Task: estimate the PBEsol result for Ga₂LaBaO₆ in Fm-3m, No. 225.
Answer: volume per atom 12.1 Å³/atom

Q: What does PET-MAD-S 1.6 (machine-learned potential) give for Cs₂SeF₂Cl₄ in I4/mmm, No. 139 (+1.5% [110] uniaxial strain)?
A: The volume per atom is 28.9 Å³/atom.

Task: estimate the rev-vdW-DF2 result for SiSSe in Ima2, No. 46.
Answer: volume per atom 26.3 Å³/atom

Q: What does r2SCAN give for Ag₈Pt in I4/mmm, No. 139?
A: The volume per atom is 17.0 Å³/atom.

Task: estimate the r2SCAN result for Al₄P₂AsSb in Amm2, No. 38.
Answer: volume per atom 23.1 Å³/atom

Q: What does HSE06+D3(BJ) give for LaAt₃ in Cmcm, No. 63?
A: The volume per atom is 39.3 Å³/atom.

Q: What does mBEEF give for Li₂CsF₃ in I4/mmm, No. 139?
A: The volume per atom is 13.7 Å³/atom.

Task: estimate the PBEsol result for L12 AgPt₃ in Pm-3m, No. 221 (-1.6% [001] uniaxial strain).
Answer: volume per atom 15.2 Å³/atom
Experiment gives unstrained AgPt3 (Pm-3m) a volume of 14.83 Å³/atom (diffraction).

Q: What does PET-OMat-S (machine-learned potential) give for ordered InAs₀.₂₅P₀.₇₅ in Pm-3m, No. 221 (-1% [110] uniaxial strain)?
A: The volume per atom is 21.7 Å³/atom.

Q: What does r2SCAN give for MnK₂Cl₄Br₂ in I4/mmm, No. 139?
A: The volume per atom is 27.1 Å³/atom.

Q: What does r²SCAN+D4 give for LiH in R3m, No. 160 (biaxially strained by -1.5% in the (0001) plane)?
A: The volume per atom is 7.8 Å³/atom.
Measurements on unstrained LiH (Fm-3m) find a volume of 8.45 Å³/atom (diffraction).

Task: estimate the PET-OMat-S (machine-learned potential) result for Ga₃RuCa₂ in R-3m, No. 166.
Answer: volume per atom 19.4 Å³/atom

Q: What does r²SCAN0 give for ordered SnSe₀.₅Te₀.₅ in R-3m, No. 166?
A: The volume per atom is 29.6 Å³/atom.

Q: What does r2SCAN give for Pb₄Mg₂S₃Se₃ in Cm, No. 8?
A: The volume per atom is 25.0 Å³/atom.

Task: estimate the MS1 result for FePtNi in I4mm (+0.8% biaxial strain in the (110) plane).
Answer: volume per atom 12.6 Å³/atom

Task: estimate the r2SCAN result for Ag₂CaSe₂ in I4/mmm, No. 139.
Answer: volume per atom 22.4 Å³/atom

Task: estimate the MACE-MPA-0 (machine-learned potential) result for CdNaPO₄ in I-4, No. 82.
Answer: volume per atom 16.1 Å³/atom
Measurements on CdNaPO4 (Pna21) find a volume of 12.71 Å³/atom (diffraction).

Task: estimate the PBEsol result for LuNa₃Cl₆ in R3, No. 146.
Answer: volume per atom 25.3 Å³/atom

Q: What does HSE06 give for Cu₂TlKBr₂Cl₂ in C2, No. 5?
A: The volume per atom is 31.6 Å³/atom.

Task: estimate the PET-OMat-S (machine-learned potential) result for La2PtSi2Ge in Pmm2.
Answer: volume per atom 22.6 Å³/atom

Task: estimate the r2SCAN result for HgPb₃S₄ in P4/mmm, No. 123.
Answer: volume per atom 25.4 Å³/atom

Q: What does r2SCAN give for VMgO₃ in Cmcm, No. 63 (-3% [001] uniaxial strain)?
A: The volume per atom is 13.6 Å³/atom.
When unstrained VMgO3 (Cmmm) is measured, the volume is 13.88 Å³/atom (diffraction).

Q: What does HSE06 give for BiRbFr₂H₆ in Fm-3m, No. 225?
A: The volume per atom is 24.9 Å³/atom.

Q: What does PBEsol give for Sr2Mg2HfScPt4 in C222?
A: The volume per atom is 22.0 Å³/atom.

Task: estimate the r²SCAN+rVV10 result for WSSe in P-3m1, No. 164 (biaxially strained by -2.4% in the (0001) plane).
Answer: volume per atom 18.6 Å³/atom

Task: estimate the r2SCAN result for Al₂CO in R-3m, No. 166 (biaxially strained by +3% in the (11-20) plane).
Answer: volume per atom 10.4 Å³/atom

Q: What does PET-OMat-S (machine-learned potential) give for MgHg2SSe2 in Cmc21?
A: The volume per atom is 28.1 Å³/atom.

Q: What does r2SCAN give for Li2InGaTe4 in I-4?
A: The volume per atom is 31.7 Å³/atom.

Task: estimate the PBEsol result for MnSrCs₂I₆ in Fm-3m, No. 225.
Answer: volume per atom 43.3 Å³/atom

Task: estimate the PBEsol result for OsMgO₄ in P2/c, No. 13.
Answer: volume per atom 10.8 Å³/atom

Q: What does PBEsol give for CdZnSr₄As₄ in Cm, No. 8?
A: The volume per atom is 27.2 Å³/atom.

Q: What does HSE06+D3(BJ) give for SnHf₂SSe₅ in P3m1, No. 156 (+0.8% [11-20] uniaxial strain)?
A: The volume per atom is 23.8 Å³/atom.